Computed values

(0 0 1) ZrB12 surface (Fm-3m), 11.0 Å film / PBEsol / theoretical band gap: 0.0 eV; vs experimental value: bulk ZrB12 (Fm-3m): band gap = 0 eV (a metal, no gap)
CuC2N3 (Cmcm), Ir substitutional on Cu, 1 in 6 / rVV10 / total magnetic moment per cell: 1.994 μ_B / maximum local spin moment: 0.838 μ_B
(11-20) Zr2GaC surface (R3m), 4.9 Å film / PBEsol / surface energy γ: 2.1 J/m2
Hf6CO2 (P-31m) / PBEsol / average DOS within approximately ±0.4 eV of the Fermi level: 0.728 states/eV per atom / GH: 84.76 GPa / aggregate Young's modulus Y (VRH): 220.0 GPa / C11: 303.8 GPa / C12: 121.9 GPa / C13: 117.8 GPa